{"compound": "A15 Nb₃Ir", "method": "vdW-DF2", "atomic volume [Å³/atom]": 18.3, "experimental value": "volume 16.92 Å³/atom (diffraction)"}